Calculated properties

With BEEF-vdW, we obtain for Cl2 Fe2 O4 Pb3 [I4/mmm] a net magnetization of 0.66 μB/atom. Calculations on Co4 Ni3 Pd1 [P-6m2] with GGA-PBEsol yield an average volume per atom of 11.0 A^3/atom. With N12, we obtain for As1 Ga1 In5 Sb5 [P3m1] (+1.5% biaxial strain in the (0001) plane) a calculated bandgap energy of 0.00 eV. With HSE, we obtain for Mg1 O3 Sn2 [P21/m] a calculated Eg (direct) of 1.700 eV. Calculations on C2 La2 Mg1 [I4/mmm] with OFR2 yield a D(E) averaged from about 0.2 eV below to about 0.2 eV above EF of 0.794 states/eV per atom. Calculations on Co3 Fe8 Mn1 Pd4 [P4mm] with PET-OMat-S (machine-learned potential) yield a B0 of 169 GPa. With HSE, we obtain for Cd2 Mg1 S3 [I4/mmm] a calculated bandgap energy of 1.59 eV. With r2SCAN+D3(BJ), we obtain for C5H4Br2OS2 [C2/c] a lattice parameter a of 14.88 Å, a lattice parameter b of 7.857 Å, a lattice parameter c of 7.380 Å, a ρ of 2.429 g/cc, a mean NN distance of 1.364 Å and an angle β between the conventional lattice vectors a and c of 105.4 deg. Experimentally, it has a = 14.903, b = 7.88, c = 7.401 Å (single crystal, 100 K, single-crystal diffraction, on the paper's own axes).